Simulation summary

at 532 nm, r2SCAN carried to HSE06's gap by Miller's rule predicts that PON in Cc (wavelength: 532) has a largest effective NLO coefficient among phase-matching directions at 532 nm of 1.74 pm/V, a phase-matched figure of merit d_eff²/n³ at 532 nm of 0.58 pm²/V², a powder SHG coefficient at 532 nm of 2.21 pm/V and a maximum SHG coefficient d for all-parallel polarizations at 532 nm of 3.77 pm/V. DFT (r2SCAN) gives LiSiSb in F-43m a net magnetic moment μ of 0.00 μB/atom. hybrid DFT (HSE06) predicts that TlSnBrF2 in Ima2 has a calculated band-gap energy of 3.48 eV. DFT (r2SCAN) predicts that hexagonal La2O3 in P-3m1 has a ratio of coherence conductivity κ_c to total lattice thermal conductivity κ_L at room temperature (BTE with the r2SCAN functional) of 7 %, a lattice thermal conductivity anisotropy ratio κ_max/κ_min at room temperature (BTE, r2SCAN) of 1.03, a minimum over directions of the lattice thermal conductivity κ_l at room temperature from r2SCAN Boltzmann transport of 3.99 W/mK, an average frequency-normalised phonon linewidth at room temperature (Boltzmann transport, r2SCAN) of 3.8 %, a max. principal κ_L (300 K, BTE, r2SCAN) of 4.11 W/mK and a r2SCAN BTE mean free path Λ_50 at 50% thermal conductivity accumulation at room temperature of 11.4 nm. DFT (r2SCAN) gives lithium metaborate (LiBO2) in I-42d an optical dielectric constant of 2.81, a lowest optical phonon frequency ω_opt(Γ) of 307 cm⁻¹, a maximum phonon frequency ω_max at Γ (with NAC) of 1211 cm⁻¹ and an average frequency of the IR-active modes of 447 cm⁻¹. DFT (r2SCAN) predicts that GaAlN2 in P3m1 has a conduction-band effective mass of 0.25 m0. DFT (PBEsol) predicts that LaRuGeSi in Cmcm has a constant-volume pressure rise per kelvin at room temperature from DFT-PBEsol of 2.94 MPa/K. an independent-particle absorption spectrum with spin-orbit coupling (PBE, with HSE06's shift) predicts that Pb3MgNb2O9 in Cmmm (gap: HSE06, wavelength: 589, thickness: 500) has a constringence including spin-orbit effects of 13.0. hybrid DFT (HSE06) predicts that vacancy-ordered double perovskite Rb2TeCl6 in Fm-3m has a calculated band-gap energy of 3.15 eV. Experiment gives Rb2TeCl6 (Fm-3m) an optical gap of 2.38 eV (300 K, diffuse reflectance). a learned potential, on a structure that the potential relaxed and DFT didn't gives CaNbCu in P4/nmm a volume of the MLFF-optimized structure without DFT optimization of 20.76 A^3/atom, an E_f (MLIP energy and geometry, not DFT-relaxed) of 0.065 eV per atom and a machine-learned force field energy above the hull of competing phases (MLFF-optimised geometry, not optimised by DFT) of 127 meV/atom. r2SCAN+rVV10 predicts that silver mercuric iodide (Ag2HgI4) in I-42m has a cell volume per atom of 36.5 A^3/atom. Measurements on Ag2HgI4 (I-4) find a volume of 36.01 Å³/atom (diffraction). DFT (r2SCAN) gives NaLiBeF4 in R-3 a cell volume per atom of 11.9 A^3/atom.